## C34H16 [P2_1/c]
r²SCAN+D3(BJ) results
volume per atom: 9.0 Å³/atom
observed: volume 9.23 Å³/atom (100 K, diffraction)

## HgS (mercuric sulfide) [P3m1]
r²SCAN results
volume per atom: 26.2 Å³/atom
observed: HgS (F-43m): volume 25.05 Å³/atom (diffraction)

## Ag2TcF6 [P-3m1]
r²SCAN results
volume per atom: 12.8 Å³/atom

## Mg2Zn3Se3Te2 [Cm]
PBEsol results
volume per atom: 26.2 Å³/atom

## CrAl3 [I4/mmm]
HSE06 results
remark: not the ground state
volume per atom: 15.1 Å³/atom

## ScBi3Se4Te2 [Cm]
PET-OMat-S+D3(BJ) (machine-learned potential) results
volume per atom: 29.0 Å³/atom

## ZrHfSe2Te2 [P2/m], ε_[100] = -1.5%, uniaxial
rev-vdW-DF2 results
volume per atom: 28.1 Å³/atom

## Ga2Ti2O7 [C2/m]
HSE06 results
volume per atom: 12.0 Å³/atom

## MgLa2CoO6 [R-3]
CHGNet 0.3.0 (machine-learned potential) results
volume per atom: 11.8 Å³/atom

## Mg2Co2Si [P4/mbm]
HSE06 results
volume per atom: 13.8 Å³/atom

## Ga4P2AsSb [P3m1], biaxial ε∥ = -1.5%, (0001) plane
r²SCAN results
volume per atom: 22.3 Å³/atom

## Ga4Al3As7 [R3], 4 GPa
GFN1-xTB (tight binding) results
volume per atom: 21.7 Å³/atom

## PbSnTe2 [Pmm2]
PET-OMat-S (machine-learned potential) results
volume per atom: 34.5 Å³/atom

## B2 VRu [Pm-3m]
PET-OMat-S (machine-learned potential) results
volume per atom: 13.6 Å³/atom
observed: volume 13.37 Å³/atom (diffraction)

## Li4CuBr5 [R3m]
PBEsol results
volume per atom: 23.8 Å³/atom

## Li2ThAs2 [P-3m1]
r²SCAN-L results
volume per atom: 22.1 Å³/atom

## PdLi4 [Immm]
HSE06 results
volume per atom: 16.2 Å³/atom

## C4H5BrN2O [P-1], at 3 GPa
rVV10 results
volume per atom: 9.4 Å³/atom
observed: C4H5BrN2O (P-1) at ambient pressure: volume 11.53 Å³/atom (293 K, diffraction)

## ZrCo6P4 [P-6m2], -1.2% biaxial strain in the (10-10) plane
r²SCAN results
volume per atom: 11.1 Å³/atom

## rock-salt VC [Fm-3m]
r²SCAN results
volume per atom: 8.9 Å³/atom
observed: volume 9.14 Å³/atom (diffraction)

## Pb4Zn2Se3Te3 [C2/m], 4.5 GPa
r²SCAN results
volume per atom: 26.4 Å³/atom

## TaPt6Ge [P4/mmm]
r²SCAN results
volume per atom: 15.5 Å³/atom

## Mn2CoPd9 [I4/mmm], I4/mmm site ordering, fraction of unlike pairs = 67%
SevenNet-0 (machine-learned potential) results
volume per atom: 15.0 Å³/atom

## TiHfCN [P4/mmm]
PBEsol results
volume per atom: 10.7 Å³/atom